| Formula | Space group | Case | Method | Remark | Result | experiment |
|---|---|---|---|---|---|---|
| (110)-oriented β-SiC surface | - | H-capped slab of thickness 9.2 Å | PBEsol+D3 | - | VBM depth below vacuum 5.01 eV | - |
| (110)-oriented CaF2-type Al$_2$Pt surface | - | 12.6 Å thick layer | PET-MAD-S 1.6 (machine-learned potential) | - | surface formation energy 1.43 J/m² | - |
| SnGe$_7$ | Pmm2, orthorhombic | bismuth substituting for tin, on 1 of 4 sublattice sites | PBE | doubtful: it includes the strain energy of another functional's geometry | substitution energy E$_{sub}$ 0.69 eV | - |
| (11$\bar{2}$0)-oriented wurtzite InSb surface | - | 9.4 Å thick layer | PW91 | - | calculated E$_{gap}$ 1.09 eV | bulk InSb (zinc blende, F-43m): band gap 0.17 eV (300 K, FTIR transmittance) |